{"compound": "Rh5Co", "space_group": "P-3m1", "system": "+1% biaxial strain in the (0001) plane, other dimensions held", "method": "DFT-r2SCAN", "remark": "doubtful", "orbital moment of the most magnetic element [μB]": 0.107, "energy relative to the unstrained cell [meV/atom]": 5.234, "mean in-plane stress, positive in tension [GPa]": 6.006}
{"compound": "Hf4Mn2Fe3Co3", "space_group": "R-3m", "method": "DFT-PBEsol", "lowest optical phonon at the zone centre (negative if imaginary) [cm⁻¹]": 71.61}
{"compound": "rhombohedral beta-CuCNS", "method": "DFT-PBEsol", "volume [Å³ per atom]": 17, "experimental value": "CuCNS (Pbca): volume = 16.53 Å³/atom (diffraction)"}
{"compound": "C32H30O8S2", "space_group": "P-1", "system": "at 1.5 GPa", "method": "M05-2X", "calculated smallest direct gap [eV]": 3.291}